Calculated properties

crystal; symmetry; case; measured; functional; remark; result
zinc blende Si₀.₅Ge₀.₅; -; (110)-oriented surface, film thickness: 7.9 Å, termination: H; -; DFT-PBE; -; calculated smallest direct gap 1.269 eV
IrMoO₅; Amm2, no. 38; -; -; revPBE; -; density of states within about 0.2 eV of the Fermi level 0.288 states/eV per atom
ordered Hf₀.₅Ti₀.₅Si₂; F222, no. 22; (110)-oriented surface, 8.4 Å slab; -; DFT-PBEsol; -; work function 4.18 eV
In2GaSb3; Pm; -; -; DFT-PBEsol; -; energy of formation -0.08 eV/atom
HfPdSi; Pnma, no. 62; -; volume 16.05 Å³/atom (diffraction); DFT-PBE; -; volume 16.3 Å³/atom
PtPdAl₂; P4/mmm, no. 123; -; -; SevenNet-0 (machine-learned potential); -; volume 14.7 Å³/atom
RuPt; P-6m2, no. 187; (11-20)-oriented surface, 9.6 Å slab; -; PET-OMat-S (machine-learned potential); -; surface energy 2.32 J/m2
Se2S; C2; -; -; PBE+D3(BJ); -; mean electron mass 0.20 m_e
trigonal yttrium oxysulfide; -; (11-20)-oriented surface, 5.7 Å slab; -; HSE06@PBE; -; ionization energy 5.02 eV
Co₃Sn₂S₂; R-3m, no. 166; Sb atom occupying a Sn lattice site (8-fold site), 1/8 substitution; -; DFT-PBEsol; -; "density of states within about 0.4 eV of the Fermi level 0.581 states/eV per atom; spin polarisation near the Fermi level 12.36 %; net spin moment of the cell 4 μB; largest spin moment on one atom 0.345 μB"
ditungsten boride; I4/mcm, no. 140; (101)-oriented surface, 7.3 Å slab; -; SevenNet-l3i5 (machine-learned potential); -; surface energy 3.59 J/m2
tetragonal perovskite SRO; I4/mcm, no. 140; -; SrRuO3 (perovskite, Pnma): ordered moment 1.4 μB (for Ru, neutron diffraction); DFT (r2SCAN); -; "density of states within about 0.4 eV of the Fermi level 0.281 states/eV per atom; spin polarisation near the Fermi level -75.26 %; largest spin moment on one atom 1.114 μB"
HfSn₃S₈; C2/m, no. 12; -; -; r²SCAN+D3(BJ); -; "lattice constant a 13.41 Å; lattice constant b 3.645 Å; lattice constant c 12.69 Å; density 4.780 g/cm³; mean distance to the nearest neighbour 2.554 Å; β of the conventional cell 117.6 °"
zinc-blende CdSe; F-43m; (110) surface, 10.9 Å film; -; PBE+D4; -; surface energy 0.45 J/m2
Li₂MgTl; Fm-3m, no. 225; -; -; rSCAN; doubtful; density of states within about 0.4 eV of the Fermi level 0.291 states/eV per atom
LiBGeO₄; I-4, no. 82; (100)-oriented surface, 6.8 Å slab; -; DFT-PBE; -; "mean distance to the nearest neighbour 1.585 Å; distance between the film's outermost nuclei 5.694 Å; shortest distance between two atoms 1.441 Å"